Computed values

| compound | symmetry | system | lab value | functional | remark | result |
|---|---|---|---|---|---|---|
| PbPS3 | - | sheet, +1% biaxial strain in its plane | - | LAK | - | ionization potential 6.50 eV |
| GaSc2B3Sb6 | P3m1, #156 | - | - | PET-MAD-S 1.6 (machine-learned potential) | - | formation energy 0.13 eV/atom |
| Ti2ZrNbGe2Si6 | C222, #21 | -1.6% biaxial strain in the (010) plane | - | GGA-PBEsol | - | density of states within about 0.4 eV of the Fermi level 0.300 states/eV per atom; energy relative to the unstrained cell 7.615 meV/atom; mean in-plane stress, positive in tension -5.344 GPa |
| PbIrPAs | P3m1, #156 | -2% biaxial strain in the (0001) plane | - | PET-OMat-S (machine-learned potential) | - | volume 24.4 Å³/atom |
| CoNi3Si4 | R3 | - | - | MACE-MPA-0 (machine-learned potential) | - | volume 11.0 Å³/atom |
| GaAs | P63/mmc, #194 | - | - | rev-vdW-DF2 | - | lowest optical phonon at the zone centre (negative if imaginary) -126.2 cm⁻¹ |
| Ga2AlP3 | Imm2, #44 | on the lattice of Ga2AlAs3 | - | SevenNet-l3i5 (machine-learned potential) | - | shear modulus (Hill average) 40.34 GPa; Young's modulus (Hill average) 90.34 GPa |
| Li2SnMoO6 | R-3, #148 | - | - | GGA-PBE | - | theoretical smallest direct gap 2.749 eV |
| FeCo2Sn3 | Cmmm, #65 | -1% uniaxial strain along [100] | - | GGA-PBEsol | - | magnetic moment 0.26 μB/atom |
| WHfSi2 | Pmc21, #26 | - | - | LAK | doubtful: it includes the strain energy of another functional's geometry | formation energy -0.23 eV/atom |
| Cr5Fe3O14 | P31m, #157 | - | - | r²SCAN | - | magnetic moment 0.91 μB/atom |
| alpha-cristobalite-like CO2 | - | at 4 GPa | CO2 (Pa-3) at ambient pressure: volume 14.82 Å³/atom (150 K, diffraction) | GGA-PBEsol | - | volume 7.4 Å³/atom |